DFT results

Task: estimate the LDA result for V2Hf2N3 (R3m).
Answer: volume 10.9 Å³/atom

Q: What does rev-vdW-DF2 give for PbSnSeTe (Pmn21) (external pressure of 1.5 GPa)?
A: The volume is 29.7 Å³/atom.

Q: What does PET-OMat-S+D3(BJ) (machine-learned potential) give for 19H-SiC ((10-10)-plane biaxial strain: +2%)?
A: The volume is 10.6 Å³/atom.
Experimentally, unstrained SiC (P3m1) has a volume of 10.34 Å³/atom (diffraction).

Task: estimate the SevenNet-l3i5 (machine-learned potential) result for TiZrPb2O6 (Pmm2).
Answer: volume 14.5 Å³/atom

Q: What does PET-OMat-S (machine-learned potential) give for Ti2Te3 (P-31c) (uniaxially strained by -0.8% along [0001])?
A: The volume is 25.6 Å³/atom.

Q: What does r2SCAN+D3(BJ) give for ZnMgNBr (R3m) (external pressure of 1 GPa)?
A: The volume is 14.6 Å³/atom.

Task: estimate the PBEsol result for SnSi2GeS8 (P2).
Answer: volume 27.4 Å³/atom

Task: estimate the SevenNet-0 (machine-learned potential) result for IrK2F6 (P-3m1).
Answer: volume 15.8 Å³/atom
Measurements on it find a volume of 15.00 Å³/atom (diffraction).

Task: estimate the PBEsol result for AlScO3 (Cm) (uniaxially strained by -3.6% along [001]).
Answer: volume 10.9 Å³/atom
In experiments on unstrained AlScO3 (Pnma), the volume is 9.30 Å³/atom (283 K, diffraction).

Task: estimate the SevenNet-0 (machine-learned potential) result for Si3C (P-4m2) (remark: doubtful: it relaxed to a cell whose proportions differ from the given one's by over 8%).
Answer: volume 14.4 Å³/atom

Task: estimate the PBEsol result for Fe2PtNi9 (Cmmm).
Answer: volume 11.0 Å³/atom

Q: What does PET-OMAD-S (machine-learned potential) give for SiO2 (P212121)?
A: The volume is 14.9 Å³/atom.
In the lab, SiO2 (P212121) shows a volume of 15.57 Å³/atom (diffraction).

Task: estimate the rev-vdW-DF2 result for GeSiCSn (P3m1).
Answer: volume 19.3 Å³/atom

Task: estimate the PBEsol result for Cu3CdO4 (Pm) ((001)-plane biaxial strain: +1.2%).
Answer: volume 11.9 Å³/atom

Q: What does r2SCAN+D3(BJ)-ATM give for Mo3Zr3C2N4 (P-3m1)?
A: The volume is 11.6 Å³/atom.

Task: estimate the r2SCAN result for Ti2NbHfO8 (Pmmm) (external pressure of 16 GPa).
Answer: volume 10.6 Å³/atom